Simulation summary

Sr2Ca2SbBiSe (space group I4mm) by PET-MAD-S 1.6 (machine-learned potential) => E_f -1.4 eV/atom
rhombohedral intermetallic BaLa2Co (space group R-3m) by PBEsol => Debye temperature from elastic wave velocities 127.3 K
orthorhombic intermetallic Hf4TiAl3 (space group Fmmm) by optB88-vdW (remark: doubtful: it includes the strain energy of another functional's geometry) => E_f -0.3 eV/atom
rhombohedral ordered In0.75Ga0.25Se (space group R3m) by PET-MAD-S 1.6+D3(BJ) (machine-learned potential) => bulk modulus B 30 GPa
RbTiSe2 (space group C2/c) by PET-OMat-S (machine-learned potential) => bulk modulus B 12 GPa
Ta8N (space group P42/mnm) by PET-OMat-S (machine-learned potential) (remark: without LO-TO splitting) => highest Γ-point phonon frequency 673 1/cm
triclinic InS4Sb (space group P-1), with the lattice vectors of InSbSe4 by HSE06 => calculated energy gap 0.0 eV
cubic Mo (space group Fd-3m) by r2SCAN => cell volume per atom 16 A^3/atom [observed: Mo (Im-3m): volume = 15.59 Å³/atom (diffraction)]
tetragonal intermetallic Cr5Ir (space group P4/mmm), -3% equibiaxial strain in (100) by PBEsol+DMFT => long-time d-shell moment in the paramagnet (maximum over sites) 0.895 μB, maximum short-time (τ = 0) d-shell moment 2.232 μB, quasiparticle mass enhancement 1.575
Ni6In (space group R-3) by r2SCAN => crystallographic density D_x 9.264 g/cm3, mean nearest-neighbour distance 2.408 Å, cell length a 10.59 Å, unit-cell parameter c 2.587 Å, average nearest-neighbor distance at the 14-coordinate Ni site 2.671 Å
YHfIr2 (space group P4/mmm) by RPA@r2SCAN => E_f -0.9 eV/atom
monoclinic ClO3RbU (space group P21/m), +1% axial strain in the [100] direction by PBEsol => lowest q = 0 optical phonon frequency ν_opt (minus sign if imaginary) 37.35 1/cm, mean clamped-ion dielectric constant 3.623, orientationally averaged refractive index in the long-wavelength limit 1.903
rhombohedral molybdenum vanadium carbide Mo2V2C3 (space group R3m), at p = 4 GPa by PBEsol+DMFT => long-time d-shell moment in the paramagnet (maximum over sites) 0.193 μB, maximum short-time (τ = 0) d-shell moment 1.756 μB, quasiparticle mass enhancement 1.174
orthorhombic intermetallic Fe6Al2SnPb3 (space group Imm2), at p = 9 GPa by HSE06 => cell volume per atom 18 A^3/atom
orthorhombic LaNO2Zr (space group Pmma) by PBEsol => E_f -2.8 eV/atom
tetragonal AgInS2 by PBEsol (remark: doubtful: the gap is so narrow that the bands may be inverted) => harmonic average of the effective mass of holes over crystal directions 0.142 m_e
Sc4AuAg2Cd (space group R-3m) by PBEsol (remark: without LO-TO splitting) => highest Γ-point phonon frequency 212 1/cm
monoclinic C2N4O4Te3 (space group C2/c) by rVV10 => calculated direct gap E_g,dir 0.450 eV
21R-CSi, -1% axial strain in the [1-100] direction by Tersoff (force field) => strain energy E_s 1.461 meV/atom, uniaxial stress σ (positive in tension) -4.521 GPa
monoclinic potassium titanium oxide K2Ti2O5 (space group C2/m) by B3LYP => threshold energy for strong absorption (10 per micrometer) 5.658 eV, optical reflectance for 589 nm light 8.695 %, refractive index n (λ = 589 nm) 1.836, imaginary part of the refractive index at 589 nm 0.000, refractive index n (λ = 193 nm) 2.342, imaginary part of the refractive index at 193 nm 0.296
tetragonal F2O3Sr2Ti (space group P4/nmm) by HSE06 => calculated energy gap 3.9 eV [observed: band gap = 3.36 eV (powder, 295 K, diffuse reflectance)]
tetragonal Cd2S3SeSn2 (space group P4/mmm) by r2SCAN => E_f -0.5 eV/atom
tetragonal chromium iron gallium nitride Cr2FeGaN (space group P4/mmm), +2.4% equibiaxial strain in (001) by PBEsol => electronic DOS in a window of about ±0.2 eV centered on the Fermi energy 0.876 states/eV per atom, electron spin polarization in an energy window around E_F -1.91 %, highest spin moment of any atom 1.377 μB, magnetocrystalline anisotropy energy E_MCA (positive favors an easy axis) -0.008 meV/atom, MCA energy density (+ easy axis, − easy plane) -0.119 MJ/m³, orbital contribution to the magnetic moment of the most magnetic element 0.061 μB
orthorhombic C2H6IAs (space group Pbca) by r2SCAN+D3(BJ) (remark: doubtful) => harmonic average of the effective mass of holes over crystal directions 4.285 m_e